First-principles data

Formula & Symmetry & System & Functional & Volume [Å³/atom] & experiment \\
\hline
hexagonal Na$_{3}$P & - & - & PET-MAD-S 1.6 (machine-learned potential) & 23.1 & volume = 23.32 Å³/atom (165 K, diffraction) \\
Pt2Si & I4/mmm & -1.5% biaxial strain in the (001) plane & revPBE & 15.7 & unstrained Pt2Si (I4/mmm): volume = 15.49 Å³/atom (diffraction) \\
rock-salt CaO & - & - & PBEsol & 13.6 & volume = 13.97 Å³/atom (293 K, diffraction) \\
AlB2-type YB2 & P6/mmm & at 4 GPa & PET-OMAD-S (machine-learned potential) & 11.5 & YB2 (P6/mmm) at ambient pressure: volume = 11.98 Å³/atom (diffraction) \\